Q: What does HSE06 give for D03-ordered AlFe₃ (biaxial ε_∥ = +2.4%, (111) plane) (remark: without LO-TO splitting)?
A: The top optical phonon is 348 cm⁻¹.

Q: What does HSE06 give for intermetallic ZrPtPdZn (space group Imm2, No. 44) (remark: without LO-TO splitting)?
A: The top optical phonon is 188 cm⁻¹.

Q: What does r2SCAN give for FLi₆O₅P (space group F4̄3m, No. 216) (remark: without LO-TO splitting)?
A: The top optical phonon is 1052 cm⁻¹.

Task: estimate the PBEsol result for the manganese tin sulfide Mn₂SnS₄ (space group Cmmm, No. 65) (shear strain of +0.75% between the [010] and [100] directions) (remark: without LO-TO splitting).
Answer: top optical phonon 303 cm⁻¹

Task: estimate the MACE-MPA-0 (machine-learned potential) result for intermetallic RhIn₂ (space group Cmc2₁, No. 36) (+3% strain along [001], no Poisson relaxation) (remark: without LO-TO splitting).
Answer: top optical phonon 179 cm⁻¹

Q: What does HSE06 give for MgCd2ZnSO3 (space group Pm) (remark: without LO-TO splitting)?
A: The top optical phonon is 530 cm⁻¹.

Task: estimate the r2SCAN result for MgNb2S6 (space group C2/m) (on the lattice of MgV2S6) (remark: without LO-TO splitting).
Answer: top optical phonon 511 cm⁻¹

Task: estimate the PBEsol result for HgBeZn2S4 (space group R3m) (remark: without LO-TO splitting).
Answer: top optical phonon 590 cm⁻¹

Task: estimate the r2SCAN result for AsBGa₃PSb₂ (space group Pm, No. 6) (remark: without LO-TO splitting).
Answer: top optical phonon 635 cm⁻¹

Q: What does r2SCAN give for the magnesium mercury telluride MgHgTe₂ (space group I4̄2d, No. 122) (pressurized to 1 GPa) (remark: without LO-TO splitting)?
A: The top optical phonon is 265 cm⁻¹.

Q: What does HSE06 give for the vanadium arsenide V₃As (space group Pm3̄n, No. 223) (at the lattice parameters of V₃P) (remark: without LO-TO splitting)?
A: The top optical phonon is 343 cm⁻¹.

Q: What does PBEsol give for La₂PSe (space group P4/mmm, No. 123) (remark: without LO-TO splitting)?
A: The top optical phonon is 225 cm⁻¹.

Task: estimate the HSE06 result for chalcopyrite AgGaSe2 (space group I-42d) (+0.8% uniaxial strain along [110]) (remark: without LO-TO splitting).
Answer: top optical phonon 242 cm⁻¹
Experimentally, unstrained AgGaSe2 (I-42d) has a highest zone-centre phonon of 252.1 cm⁻¹ (polarised infrared spectroscopy).

Task: estimate the PET-MAD-S 1.6 (machine-learned potential) result for AsCdGaS (space group R3m, No. 160) (remark: without LO-TO splitting).
Answer: top optical phonon 301 cm⁻¹

Q: What does PBEsol give for the cesium strontium cadmium chloride Cs₂SrCdCl₆ (space group Fm3̄m, No. 225) (remark: without LO-TO splitting)?
A: The top optical phonon is 282 cm⁻¹.

Q: What does PBEsol give for CuSbTe₂ (space group Pnma, No. 62) (remark: without LO-TO splitting)?
A: The top optical phonon is 187 cm⁻¹.

Task: estimate the PBEsol result for Mg3SnO (space group Pm-3m) (remark: without LO-TO splitting).
Answer: top optical phonon 322 cm⁻¹

Q: What does PBEsol give for AgPt2Si (space group C2/m) (remark: without LO-TO splitting)?
A: The top optical phonon is 358 cm⁻¹.

Q: What does r2SCAN give for the cesium potassium palladium germanide CsKPdGe₂ (space group P6̄m2, No. 187) (remark: without LO-TO splitting)?
A: The top optical phonon is 397 cm⁻¹.

Q: What does HSE06 give for Be2SSe (space group P-4m2) (at 4.5 GPa) (remark: without LO-TO splitting)?
A: The top optical phonon is 672 cm⁻¹.

Task: estimate the rVV10 result for the yttrium cobalt hydride YCoH₆ (space group R3̄m, No. 166) (remark: without LO-TO splitting).
Answer: top optical phonon 1962 cm⁻¹

Q: What does PET-OMat-S (machine-learned potential) give for AlCd₂N₄P (space group Pmn2₁, No. 31) (remark: without LO-TO splitting)?
A: The top optical phonon is 918 cm⁻¹.

Q: What does WC give for Cs2ScCl5 (space group P4/mmm) (remark: without LO-TO splitting)?
A: The top optical phonon is 317 cm⁻¹.

Q: What does r2SCAN give for Pb₂STe (space group R3̄m, No. 166) (remark: without LO-TO splitting)?
A: The top optical phonon is 215 cm⁻¹.